DFT results

r2SCAN gives LaCuAs (#194) (using the LaAgAs cell parameters) a lowest optical phonon at the zone centre (negative if imaginary) of 78.68 cm⁻¹. r2SCAN predicts that LaAuAs (#194) (using the LaPdAs cell parameters) (remark: doubtful) has a lowest optical phonon at the zone centre (negative if imaginary) of 28.80 cm⁻¹. PBEsol gives BaAuInGa₂ (#44) a lowest optical phonon at the zone centre (negative if imaginary) of 56.82 cm⁻¹, an electron-phonon coupling constant λ of 0.522 and an electrons' mean free path at 300 K of 7.206 nm. SG4 gives rhombohedral LaAlO3 (R-3c) (-4.5% biaxial strain in the (0001) plane, other dimensions held) a lowest optical phonon at the zone centre (negative if imaginary) of 180.9 cm⁻¹, a mean electronic relative permittivity of 4.867, a long-wavelength refractive index (mean over directions) of 2.206 and a birefringence (extraordinary less ordinary index) of 0.000. Experiment gives unstrained LaAlO3 (R-3c) a refractive index of 2 (single crystal, at 611 nm). Experiment gives unstrained LaAlO3 (perovskite, R-3c) an electronic permittivity of 4.51 (single crystal, FTIR reflectivity with factorized TO-LO fit). PET-MAD-S 1.6 (machine-learned potential) predicts that AgCuZnSiTe₄ (#82) has a lowest optical phonon at the zone centre (negative if imaginary) of 46.95 cm⁻¹, a mean lattice thermal conductivity at 300 K of 3.798 W/(m K), a lattice thermal conductivity across the c axis at 300 K of 4.069 W/(m K), a lattice thermal conductivity along the c axis at 300 K of 3.258 W/(m K) and a mean lattice thermal conductivity at 300 K with a single isotope of each element of 3.852 W/(m K). PBEsol gives BeIn₂SnAs₂P₂ (#5) a lowest optical phonon at the zone centre (negative if imaginary) of 67.79 cm⁻¹. r2SCAN gives RbMgSb (#129) (1.5 GPa) a lowest optical phonon at the zone centre (negative if imaginary) of 66.60 cm⁻¹, a mean electronic relative permittivity of 6.516 and a long-wavelength refractive index (mean over directions) of 2.553. r2SCAN gives TiNbGe (#139) (using the TiVGe cell parameters) a lowest optical phonon at the zone centre (negative if imaginary) of 127.7 cm⁻¹.